We ran r2SCAN+rVV10 on PtMoS4 (C2/m) (on the lattice of PtMoSe4) and found that its average nearest-neighbor distance ⟨dNN⟩ is 2.441 angstrom and its mean S-site bond distance (CN = 3) is 2.447 angstrom.

When BaSrFe4O8 (No. 162) is calculated with rigid-ion Morse (force field) (remark: not the ground state; doubtful: it relaxed to a cell whose proportions differ from the given one's by over 8%), the average volume per atom is 14 A^3/atom. When BaSrFe4O8 (P-31m) is measured, the volume is 14.83 Å³/atom (diffraction).

We ran PBEsol on Co3Cu2Ni (No. 12) (lattice parameters set to Co3Cu2Al values) and found that its net magnetization is 0.9 μB per atom.

We ran r²SCAN on InBiS2 (No. 166) (+2.4% (0001) biaxial strain) and found that its length of lattice vector a is 3.843 angstrom, its lattice constant c is 25.16 angstrom, its calculated density is 6.005 g cm⁻³, its average nearest-neighbor distance ⟨dNN⟩ is 2.669 angstrom, its shortest Bi nearest-neighbour distance is 2.773 angstrom and its maximum first-shell Bi–neighbour separation r_max is 2.773 angstrom.